With PBEsol, we obtain for In2GaAlO6 in P-6m2 (-2.25% biaxial strain in the (0001) plane, other dimensions held) (remark: doubtful) a hole mass (harmonic mean over directions) of 2.022 m_e.

Calculations on HfPtS4 in P2/m (+1.5% biaxial strain in the (100) plane) with rev-vdW-DF2 yield a mean electron effective mass of 0.43 m_e.

Calculations on Li2Fe2PAs in P4mm with PBE (remark: doubtful: it includes the strain energy of another functional's geometry) yield a formation energy of -0.49 eV/atom.

Calculations on Ge2NiRu in P2_1/m ((001) in-plane biaxial strain of +2.4%) with PBEsol yield a longest distance from Ni to its first shell of neighbours of 2.560 Å and a strain normal to the (001) plane of -2.370 %.

With PBEsol, we obtain for CoFe in Amm2 a net magnetic moment of 2.17 μB/atom. In the lab, CoFe (CsCl type (B2), Pm-3m) shows a saturation moment per atom of 2.35 μB (atomically ordered).

Calculations on 8H-SZn ((0001) in-plane biaxial strain of -4.5%) with PBEsol yield a lattice constant a of 3.617 Å, a lattice constant c of 25.53 Å, a density of 4.474 g/cm³, a mean distance to the nearest neighbour of 2.273 Å, a shortest distance from S to its first shell of neighbours of 2.272 Å and a longest distance from S to its first shell of neighbours of 2.297 Å. When unstrained SZn (8H, P63mc) is measured, a = 3.82, c = 24.96 Å. When unstrained SZn (α, P63mc) is measured, the density is 4.087 g/cm³.

Calculations on MgTe4Zn3 in I-42m with PBE+D3 yield a calculated smallest direct gap of 1.493 eV. When MgTe4Zn3 (alloy, F-43m) is measured, the band gap is 2.4 eV (UV-vis-NIR transmittance).

Calculations on CaCu3Zn2 in Cmmm with PBEsol yield a calculated band gap of 0.00 eV.

Calculations on O2Zr in P4_2/nmc (+1% [001] uniaxial strain) with rigid-ion Morse (force field) (remark: doubtful) yield a volume of 11.1 Å³/atom. When unstrained O2Zr (P42/nmc) is measured, the volume is 11.13 Å³/atom (diffraction).

Calculations on 2H-CSi with PBE+D4 yield a formation energy of -0.33 eV/atom. Experiment gives CSi (β, cubic, F-43m) a formation enthalpy of -65 kJ/mol (298 K).

Calculations on delafossite CuInO2 ((11-20) in-plane biaxial strain of +2.25%) with PBEsol yield a volume of 13.9 Å³/atom. Experimentally, unstrained CuInO2 (R-3m) has a volume of 13.60 Å³/atom (diffraction).

Calculations on t-LaO4V ((100) in-plane biaxial strain of +3%) with LDA yield an energy relative to the unstrained cell of 23.63 meV/atom and a mean in-plane stress, positive in tension of 8.035 GPa.

With HSE06, we obtain for a sheet of BiSbSeTe2 (+4% biaxial strain in its plane) a calculated smallest direct gap of 1.306 eV.

Calculations on 1T-HfS2 in P-3m1 (+2% [1-100] uniaxial strain) with LDA (VWN) yield a mean electron effective mass of 0.52 m_e.

Calculations on hcp Mg (at 8 GPa) with MEAM (force field) yield a lowest optical phonon at the zone centre (negative if imaginary) of 158.3 cm⁻¹.

With PET-OMat-S (machine-learned potential), we obtain for MnPtS2 in C2/m an elastic Debye temperature of 213.1 K.

Calculations on brookite O2Ti (-3% [001] uniaxial strain) with PET-OMAD-S (machine-learned potential) yield a volume of 10.5 Å³/atom. As measured, unstrained O2Ti (Pbca) has a volume of 10.72 Å³/atom (diffraction).

Calculations on O4RuTi in Cmmm ((100) in-plane biaxial strain of +3%) with PBE yield a volume of 11.3 Å³/atom.

With PW91, we obtain for AlAsNi2 in Pmc2_1 ((100) in-plane biaxial strain of +2%) a calculated band gap of 0.00 eV.

With PBEsol, we obtain for YGa2AlO6 in R3 a formation energy of -2.62 eV/atom.

Calculations on BaMnSb2 in I4/mmm with HSE03 yield a calculated band gap of 0.00 eV.

With PW91, we obtain for B4Fe4SiZn in Cmmm (non-spin-polarized) (remark: doubtful: it includes the strain energy of another functional's geometry) an energy relative to the ferromagnetic start of 80.38 meV per Fe atom.

Calculations on AlIn5N6 in P-4m2 ((001) in-plane biaxial strain of +1.5%) with PET-OMAD-S (machine-learned potential) yield an energy relative to the unstrained cell of 2.804 meV/atom and a mean in-plane stress, positive in tension of 1.981 GPa.

With PBE+D3(BJ), we obtain for Li5PH2 in P4/mmm a lowest optical phonon at the zone centre (negative if imaginary) of 249.1 cm⁻¹.